Hg2CdZnS4 (Pmm2), (010) surface
functional: DFT-r2SCAN
γ_surf: 0.46 J/m2

Zn7Sn(SH)8Cl8 (P1, triclinic)
functional: DFT-HSE06
theoretical minimum direct energy gap: 4.24 eV
theoretical band gap with SOC: 4.18 eV

GdTaO4 (P21/c, monoclinic)
functional: DFT-r2SCAN
atomic volume: 12.7 Å³ per atom
expt.: GdTaO4 (P2/c): volume 12.61 Å³/atom (diffraction)

GaAl3N4 (P3m1, trigonal)
functional: DFT-r2SCAN
bulk modulus: 208 GPa

Ir8ZnGa5As(100) slab (P4mm, tetragonal)
functional: DFT-r2SCAN
γ_surf: 1.65 J/m2

NbMoTe4 (Pmn21, orthorhombic)
functional: r2SCAN+D4
bulk modulus: 45 GPa

CaLa2Ga6(10-11) slab (P6/mmm, hexagonal)
functional: DFT-r2SCAN
workfunction: 3.41 eV

TaRh4In3 (Pmmn, orthorhombic)
functional: DFT-PBEsol
density ρ: 12.11 g/cm³
DOS at the Fermi level: 0.38 per eV per atom

CsAg2I3 (P21, monoclinic)
functional: DFT-r2SCAN
ionisation energy of a hydrogen-like donor: 71.2 meV
aB* of a hydrogen-like donor: 12.2 angstrom
static relative permittivity εr screening a point charge: 9.3

Hf2Ti2C3 (C2/m, monoclinic), H_i defect
functional: DFT-r2SCAN
H binding energy (one added atom): 0.70 eV
relaxation volume of one H interstitial: 0.0 Å3
Δμ_tot of the cell upon incorporation of a single H atom: 0.00 Bohr magnetons

ZnBeF4 (I41/amd)
functional: DFT-r2SCAN
shear modulus: 39 GPa
modulus of elasticity: 105 GPa

Mg7CdO8 (P4/mmm, tetragonal)
functional: DFT-HSE06
formation energy from the elements: -2.51 eV per atom

NbMoS4 (Pmmn, orthorhombic), nonmagnetic calculation
functional: DFT-r2SCAN
formation energy from the elements: -1.08 eV per atom

Nb6Ga5Ge2Si5 (Pmma, orthorhombic)
functional: DFT-r2SCAN
atomic volume: 15.6 Å³ per atom

catangasite (Ca3Ga3TaSi2O14)
functional: HSE06, of the electrons alone, at long wavelengths
birefringence: 0.057
RI: 1.768

SbSe2 (C2/m, monoclinic)
functional: G₀W₀@r2SCAN (with r2SCAN's spin-orbit coupling added)
theoretical minimum direct band gap (G0W0+SOC): 1.29 eV
theoretical difference between the direct and fundamental band gaps (G0W0+SOC): 0.12 eV

BaPd2Se3 (P212121)
functional: DFT-r2SCAN
density ρ: 6.05 g/cm³
E_coh per atom: 3.98 eV per atom

Ba3CoTa2O9 (P-3m1, trigonal)
functional: r2SCAN+U
formation energy from the elements: -3.15 eV per atom

SrCa4Ni18 (R3m)
functional: DFT-r2SCAN
atomic volume: 14.9 Å³ per atom

NaGaTe2 (I4/mcm, tetragonal)
functional: the study of doping limits (r2SCAN, against HSE06's band edges)
p-type Fermi-level pinning energy above the valence-band maximum: -0.14 eV
depth of the n-type pinning level below the bottom of the conduction band: 0.08 eV

Sm2NiMnO6 (P21/c)
functional: r2SCAN+U
elongation of the equilibrium crystal habit: 1.02
equilibrium crystal shape (ECS) flatness: 1.06
percentage of total facet area from the dominant form in the equilibrium morphology: 34 %
average surface energy of the equilibrium crystal shape: 1.56 J/m2
nanoparticle formation energy (size 5 nm): -2.695 eV per atom
sphericity of the equilibrium crystal shape: 0.92

cubic MoF6 (Im-3m, cubic)
functional: optB86b-vdW
density ρ: 2.67 g/cm³
formation energy ΔEcp relative to the most competing phases: 35 meV/atom
expt.: density 2.88 g/cm³ (cubic, 278 K)

RuNbO4(10-3) slab (P21/c, monoclinic)
functional: DFT-r2SCAN
γ_surf: 1.39 J/m2

Sr8Ti7SiO24 (Pm-3m)
functional: DFT-r2SCAN
bulk modulus: 193 GPa